DFT results

CsGaS2-mC16 (space group C2/c), (001) surface, 16.6 Å film by PBE+D3(BJ) → electron affinity 2.6 eV
NbW<sub>3</sub> (space group Cmmm, #65) by DFT (PBE) (remark: doubtful: it includes the strain energy of another functional's geometry) → enthalpy of formation 0.0 eV per atom
Cs2PbCdBr5Cl (space group Pmmm) by r2SCAN meta-GGA → cell volume per atom 37 Å³/atom
FeI<sub>2</sub>, atomically thin sheet, under +0.5% of biaxial strain in its plane by DFT (PBE) (remark: not the ground state) → WF 5.0 eV
In<sub>2</sub>Ga<sub>3</sub>As<sub>5</sub> (space group P1, #1), neutral In<sub>As</sub> (site 1 of 5), 30-atom cell by DFT (PBEsol) → mean radial shift ⟨Δr⟩ of the defect's first neighbours (negative if inward) 0.109 Å, largest host-atom relaxation distance 0.269 Å
InGa3AlAs5 (space group Cm) by PET-OMAD-S (machine-learned potential) (remark: without LO-TO splitting) → highest optical phonon frequency at Γ 347 cm-1
Bi<sub>3</sub>SbSe<sub>2</sub>Te<sub>4</sub> (space group Pm, #6), atomically thin sheet, 2 layers by PBE+D3(BJ) (remark: doubtful) → electron affinity 4.5 eV
Hf<sub>3</sub>SnO<sub>8</sub> (space group I-42m, #121) by MACE-MPA-0+D3(BJ) (machine-learned potential) → cell volume per atom 11 Å³/atom
Ti<sub>2</sub>Rh<sub>5</sub>Cu<sub>2</sub>Al<sub>5</sub> (space group P4mm, #99) by DFT (PBE) → N(E) within ~0.4 eV of E<sub>F</sub> 0.487 states/eV per atom, spin polarisation of the electronic states near the Fermi level 3.84 %
ZnCdTeSe (space group Pmm2, #25) by r2SCAN meta-GGA → cell volume per atom 29 Å³/atom
Ta<sub>2</sub>WMo<sub>2</sub>(100) surface (space group C2/m, #12), 6.5 Å film by DFT (PBEsol) (remark: doubtful: it includes the strain energy of another functional's geometry) → γ<sub>surf</sub> 3.6 J/m^2
Sc<sub>2</sub>YInO<sub>6</sub> (space group R3, #146) by DFT (PBEsol) → cell volume per atom 12 Å³/atom
hexagonal Na3Bi (space group P63/mmc), (0001) surface, 4.8 Å film by DFT-LDA → valence band maximum below the vacuum level 2.5 eV
CdZn<sub>5</sub>S<sub>6</sub> (space group P3m1, #156), Ga<sub>Zn</sub> (site 3 of 5), 1 in 15 by DFT (PBE) → a 3.919 Å, unit-cell edge length c 19.32 Å, ⟨d⟩ from the doped site to its 4 NNs 2.495 Å, relative change in volume per atom 1.270 %
BiSb<sub>3</sub>Se<sub>2</sub>Te<sub>4</sub> (space group Cm, #8) by PBE+D3(BJ) → average interlayer spacing 9.819 Å
wolframite-type ScTaO4 (space group P2/c) by RPBE → cell volume per atom 12 Å³/atom
2H-MoS<sub>2</sub> (space group P6<sub>3</sub>/mmc, #194), neutral Vac<sub>Mo</sub>, under +2% of biaxial strain in the (0001) plane, 24-atom cell by PBE+D3(BJ) → mean radial shift ⟨Δr⟩ of the defect's first neighbours (negative if inward) 0.014 Å, largest host-atom relaxation distance 0.045 Å
V<sub>4</sub>ON<sub>3</sub> (space group Pm-3m, #221) by r2SCAN meta-GGA → compression modulus 320 GPa
MgZnO<sub>2</sub> (space group P3m1, #156), neutral Vac<sub>Mg</sub>, 36-atom cell by DFT (PBEsol) → theoretical largest gap near E<sub>F</sub> 1.851 eV, theoretical gap between the highest occupied and lowest unoccupied levels 0.000 eV [expt.: Mg0.5Zn0.5O (alloy): band gap 4.5 eV (film)]
PtPdS<sub>4</sub> (space group P2/m, #10), atomically thin sheet, 2 layers by rev-vdW-DF2 → theoretical E<sub>g</sub> (direct) 0.683 eV
Sn<sub>2</sub>GeSe<sub>6</sub> (space group P-31m, #162) by PBE+D3(BJ) → cell volume per atom 25 Å³/atom
bct In by DFT-LDA → N(E) within ~0.4 eV of E<sub>F</sub> 0.423 states/eV per atom
LaNi<sub>2</sub>As<sub>2</sub> (space group P4/nmm, #129) by DFT (PBEsol) → a 4.214 Å, unit-cell edge length c 9.373 Å, mass per unit volume 8.104 g cm⁻³, mean nearest-neighbour distance 2.539 Å, shortest nearest-neighbor distance 2.375 Å [expt.: c = 9.47 Å (tetragonal CaBe2Ge2-type, diffraction)]
WSiC<sub>2</sub> (space group P6<sub>3</sub>mc, #186), neutral Vac<sub>C</sub> (3-fold site), 32-atom cell by DFT (PBE) → mean radial shift ⟨Δr⟩ of the defect's first neighbours (negative if inward) -0.108 Å, largest host-atom relaxation distance 0.362 Å
Mo<sub>3</sub>WS<sub>5</sub>Se<sub>3</sub> (space group P3m1, #156), neutral Vac<sub>Se</sub> (site 2 of 3), 36-atom cell by PBE+D3(BJ) → mean radial shift ⟨Δr⟩ of the defect's first neighbours (negative if inward) -0.029 Å, largest host-atom relaxation distance 0.036 Å
BiTaS<sub>4</sub> (space group Cm, #8) by PBE+D3(BJ) (remark: doubtful) → N(E) within ~0.2 eV of E<sub>F</sub> 0.268 states/eV per atom
Sn<sub>2</sub>GeSiO<sub>8</sub> (space group C2, #5) by mBJ (remark: doubtful) → direction-averaged hole mass m<sub>h</sub> (harmonic mean) 7.779 m0
Cd5SSe2Te2 (space group R3m), (11-20) surface, 6.7 Å film by PET-OMAD-S+D3(BJ) (machine-learned potential) → γ<sub>surf</sub> 0.5 J/m^2
rock-salt HfN, neutral Vac<sub>N</sub>, 32-atom cell, N-rich by MACE-MPA-0 (machine-learned potential) → ΔE<sub>f</sub> 3.2 eV
B1 MgS by DFT (PBEsol) → a 5.179 Å, mass per unit volume 2.696 g cm⁻³, mean nearest-neighbour distance 2.589 Å, avg. distance from S to its 6 NNs 2.589 Å [expt.: a = 5.19 Å (cF8), density 2.68 g/cm³ (pycnometry)]
beta-Si<sub>3</sub>N<sub>4</sub>(0001) surface, 7.3 Å film by rev-vdW-DF2 → theoretical band gap 1.9 eV [expt.: bulk Si3N4 (amorphous): band gap 5.0 eV (298 K)]
hexagonal close-packed Os by DFT (PBEsol) → a 2.730 Å, unit-cell edge length c 4.310 Å, mass per unit volume 22.72 g cm⁻³, mean nearest-neighbour distance 2.670 Å, avg. distance from Os to its 12 NNs 2.700 Å [expt.: a = 2.734, c = 4.32 Å (299 K), density 22.5 g/cm³ (hcp, 293 K)]